Computed values

| Compound | Symmetry | System | measured | Method | Remark | Result |
|---|---|---|---|---|---|---|
| orthorhombic PdPtTa2 | Cmmm | +1.5% biaxial strain parallel to (001) | - | hybrid DFT (HSE06) | - | lowest zone-centre optic mode frequency (negative when imaginary) 53.32 cm⁻¹ |
| monoclinic Al2Na2S3Te | C2 | - | - | DFT (r2SCAN) | - | cell volume per atom 24.9 Å^3/atom |
| ε-InSe | P-6m2 | at 2 GPa | InSe (P-6m2) at ambient pressure: band gap 1.31 eV (4 K, near-band-edge photoluminescence peak) | HSE06+D3(BJ) | - | calculated band gap Eg 1.20 eV |
| rhombohedral Mg3CaC4N8 | R-3m | - | - | PET-OMAD-S (machine-learned potential) | - | cell volume per atom 11.6 Å^3/atom |
| rhombohedral SrBaSe2O6 | R-3 | +0.5% axial strain in the [1-100] direction | - | DFT (r2SCAN) | - | unit cell dimension a 5.883 Å; c lattice constant 18.06 Å; D_calc 4.422 g/cm3; avg. NN distance rNN 1.895 Å; d_min(Ba–first shell) 2.798 Å; maximum first-shell bond length around barium 2.803 Å |
| Na2Rb2SSe | P4mm | - | - | hybrid DFT (HSE06) | - | calculated band gap Eg 2.21 eV |
| tetragonal Al2ZnMo | I-4m2 | - | - | r2SCAN+rVV10 | - | E_form -0.30 eV atom⁻¹ |
| tetragonal Ag4Nb | I4/m | - | - | DFT (PBEsol) | - | C33 174.6 GPa; C44 56.00 GPa; frequency of the highest optical mode at Γ in the computed cell 186.3 cm⁻¹; Voigt-Reuss-Hill Poisson ratio ν_VRH 0.378; longitudinal acoustic velocity (polycrystalline average) 4.304 km s⁻¹; isotropic aggregate VS 1.903 km s⁻¹ |
| monoclinic Ga4Ba2Te3Se5 | Pm | - | - | r2SCAN+D4 | - | E_form -1.13 eV atom⁻¹ |
| rhombohedral Pd3Mo | R-3m | - | - | DFT (r2SCAN) | - | cell volume per atom 15.0 Å^3/atom |
| tetragonal Cs2GeCl2I2 | I4/mmm | lattice fixed to that of Cs2SnCl2I2 | - | DFT (r2SCAN) | without LO-TO splitting | ω_max(Γ) 140 cm⁻¹ |
| tetragonal Au2RhTa | P4/mmm | - | - | DFT (r2SCAN) | - | DOS near EF (about ±0.2 eV) 1.133 states/eV per atom; average Fermi velocity 2.747 10⁵ m/s; direction-averaged ωp 4.403 eV; basal-plane Drude plasma energy ħω_p 4.357 eV; c-axis unscreened plasma energy 4.494 eV; direction-averaged ρλ 9.204 10⁻¹⁶ Ω m² |